Computed values

| Crystal | Space group | Case | Functional | Remark | Result | experiment |
|---|---|---|---|---|---|---|
| Ca2HfN2H | P-3m1 | wavelength: 1550, thickness: 10 | r2SCAN, for the best-conducting or the mean polarisation | - | lowest plasmon resonance energy (max-conductivity or avg. polarization) 1.94 eV | - |
| A15 Zr3Au | Pm-3n | - | r2SCAN | - | magnetic moment per atom 0.00 Bohr magnetons per atom | - |
| lead metaniobate | P-31m | - | r2SCAN | - | D_calc 6.23 g cm⁻³; signed distance to the hull of all other phases (positive above) 30 meV/atom; cohesive energy per atom 6.21 eV/atom | PbNb2O6 (phase not stated): density = 6.6 g/cm³ (298 K) |
| BaPb2 | P-3m1 | - | r2SCAN+rVV10 | - | E_form -0.64 eV/atom | - |
| CaAl2Si2 | P-3m1 | - | r2SCAN | - | V/N 21.0 Å3/atom | volume = 21.11 Å³/atom (diffraction) |
| barium squarate | I4/mcm | - | r2SCAN | - | magnetic moment per atom 0.00 Bohr magnetons per atom | - |
| CaNiBN | P4/nmm | element: Ni | r2SCAN, with a core hole | - | mean E_B(Ni 2p3/2) with the core hole included 853.01 eV; maximum Ni 2p3/2 BE difference between sites 0.00 eV | - |
| CaCuSbAs | P4/nmm | - | PBEsol | - | E_form -0.56 eV/atom | - |
| SrAcAlSnO6 | R3 | - | HSE06 | - | theoretical smallest direct band-gap energy E_g,dir 5.27 eV; D_calc 7.53 g cm⁻³; signed distance to the hull of all other phases (positive above) 30 meV/atom | - |
| KInBi2 | I4/mcm | - | r2SCAN+rVV10 | - | E_form -0.19 eV/atom | - |
| GaAlAs2 | P-4m2 | - | DD-r2SCANH with spin-orbit coupling | - | DD-r²SCANH E_g(min. direct) − E_g(fundamental) 0.00 eV | - |
| Li4Hf16Pd17Sn17 | I-4 | - | r2SCAN | - | theoretical bandgap energy 0.42 eV | - |
| LaIr2Ga2 | I4/mmm | - | PBE | - | E_form -0.71 eV/atom | - |
| Y4SbTe3 | Pm-3m | - | r2SCAN | - | magnetic moment per atom 0.00 Bohr magnetons per atom | - |
| PtGa6Si2O9 | Fm-3m | - | r2SCAN | - | V/N 11.5 Å3/atom | - |
| Ca3Sc2Zr3O12 | Ia-3d | - | r2SCAN | - | magnetic moment per atom 0.00 Bohr magnetons per atom | - |
| calcium bromide chloride | Pnma | - | r2SCAN+rVV10 | - | E_form -2.54 eV/atom | - |
| LaPt | R-3 | spin-unpolarized | r2SCAN | - | V/N 25.9 Å3/atom | - |
| Ga3AsO6 | Pm | - | r2SCAN+D4 | without LO-TO splitting | maximum zone-center phonon frequency (no LO-TO splitting) 952 cm⁻¹ | - |
| AcS3 | P63/m | - | time-dependent LDA | - | energy of the dominant peak in the electron energy-loss spectrum from time-dependent DFT 20.1 eV | - |
| Tc5ZnGa3Si6 | Cm | - | r2SCAN | - | magnetic moment per atom 0.00 Bohr magnetons per atom | - |
| tin(II) chloride fluoride | Pna21 | - | r2SCAN+rVV10 | - | theoretical smallest direct band-gap energy E_g,dir 3.64 eV | - |
| Li2PtSn | F-43m | - | PBEsol | - | V/N 15.4 Å3/atom | - |
| ferruccite (sodium fluoborate) | Cmcm | - | PBEsol | - | E_form -2.97 eV/atom | formation enthalpy = -1843.5 kJ/mol, or -3.1844 eV/atom (298 K) |